Ta₂CS (space group P6₃/mmc, #194) was studied in r²SCAN+rVV10, where its calculated E_gap equals 0.00 eV.

Within HSE06, Ba₂SrTeO₆ (space group R3̄, #148) is found to have a calculated E_gap of 5.28 eV.

CsAgCoF₆ (space group P4₁, #76) was studied in r²SCAN, where its calculated E_gap equals 1.05 eV.

wurtzite mercury telluride was studied in HSE06, where its calculated E_gap equals 0.00 eV. Experiment gives HgTe (zincblende, F-43m) a band gap of 0.0 eV (298 K, zero-gap, direct).

copper(I) sulfide (space group C2/c, #15) was studied in HSE06, where its calculated E_gap equals 0.81 eV. Experiment gives Cu2S (chalcocite, orthorhombic) a band gap of 1.2 eV (direct).

Y2BiSe3I3 (space group Pmmn) was studied in r²SCAN+D4, where its calculated E_gap equals 1.43 eV.

Within HSE06, cesium tantalate (space group R3m, #160) is found to have a calculated E_gap of 4.73 eV.

Within HSE06, Ho2TeS2 (space group Immm) (remark: 4f levels left out) is found to have a calculated E_gap of 2.46 eV.

Y₃RuI₃ (space group P2₁/m, #11) was studied in r²SCAN, where its calculated E_gap equals 0.00 eV.

KGdGeS₄ (space group P2₁, #4) was studied in PBE, where its calculated E_gap equals 1.70 eV.

K₂CdPb (space group Cmcm, #63) was studied in r²SCAN+rVV10, where its calculated E_gap equals 0.08 eV.

Within r²SCAN+U, Y3Fe5O12 (space group C2) is found to have a calculated E_gap of 1.88 eV. As measured, Y3Fe5O12 (Ia-3d) has a band gap of 3.0 eV.

Within GW (G₀W₀@r²SCAN), KP3O8 (space group P-3) is found to have a calculated E_gap of 9.11 eV.

Within r²SCAN, RbCuF₄ (space group P4/mmm, #123) is found to have a calculated E_gap of 1.18 eV.

Within HSE06, LuSF (space group P6₃/mmc, #194) is found to have a calculated E_gap of 3.57 eV.

EuHgBi₂ (space group I4/mmm, #139) was studied in r²SCAN+rVV10, where its calculated E_gap equals 0.00 eV.

TlAuTe₂ (space group P4/mbm, #127) was studied in HSE06, where its calculated E_gap equals 0.00 eV.

Within HSE06, AgAuF4 (space group Immm) is found to have a calculated E_gap of 3.21 eV.

potassium lutetium sulfide (space group R3̄m, #166) was studied in r²SCAN, where its calculated E_gap equals 2.70 eV. Experimentally, it has an optical gap of 4.03 eV (at room temperature, by photoluminescence excitation, on Eu-doped single-crystalline platelets).

Within r²SCANh, mercury tungstate (space group C2/c, #15) is found to have a calculated E_gap of 3.55 eV.

Within PBE, Fe2ScS4 (space group C2/m) is found to have a calculated E_gap of 0.00 eV.

Ca₂MgSn (space group Fm3̄m, #225) was studied in r²SCAN, where its calculated E_gap equals 0.00 eV.

Within r²SCAN, ScCrTe6 (space group R-3) is found to have a calculated E_gap of 0.29 eV.

Within HSE06, RbY₂F₇ (space group Cmmm, #65) is found to have a calculated E_gap of 8.77 eV.